Calculated properties

Compound & Symmetry & System & Functional & Volume [Å³ per atom] & experimental value \\
\hline
Ga$_{4}$HgP$_{4}$Se & R3m & (0001)-plane biaxial strain: +1.5% & r²SCAN+D3(BJ) & 21.9 & - \\
B$_{4}$PAsSb$_{2}$ & Amm2 & (010)-plane biaxial strain: -1.5% & PET-MAD-S 1.6+D3(BJ) (machine-learned potential) & 14.6 & - \\
Al$_{5}$P$_{3}$Se$_{3}$ & Pmm2 & - & DFT (r2SCAN) & 22.5 & - \\
Pd4PtAg4 & I4/mmm & - & hybrid DFT (HSE06) & 16.0 & - \\
ordered InP$_{0.5}$As$_{0.25}$Sb$_{0.25}$ & P3m1 & - & DFT-PBEsol & 28.3 & - \\
PoAlGaSe$_{4}$ & I-4 & - & SCAN+rVV10 & 26.5 & - \\
AuPt$_{5}$ & P4/mmm & (001)-plane biaxial strain: +2.4% & hybrid DFT (HSE06) & 15.5 & - \\
Ag$_{2}$BaS$_{2}$ & P-3m1 & - & DFT (r2SCAN) & 24.1 & volume 23.97 Å³/atom (diffraction) \\
Hf3InB & Pm-3m & - & optPBE-vdW & 19.6 & - \\
HZnOF & Pnma & - & DFT (r2SCAN) & 9.3 & volume 9.38 Å³/atom (diffraction) \\
CaGe & Cmcm & (001)-plane biaxial strain: +3% & MACE-MPA-0 (machine-learned potential) & 26.0 & - \\
AlCo$_{2}$La$_{2}$ & Immm & - & hybrid DFT (HSE06) & 20.5 & - \\
Ta$_{3}$ZrSi$_{4}$Te$_{4}$ & I4mm & - & r²SCAN+D3(BJ)-ATM+SOC & 21.4 & - \\
Ga$_{2}$CdSe$_{2}$Te$_{2}$ & C2 & - & DFT (r2SCAN) & 29.5 & - \\
TiMo2Al & F-43m & - & DFT (r2SCAN) & 15.5 & - \\
BaLaCl5 & C2/c & - & DFT-PBEsol & 26.5 & - \\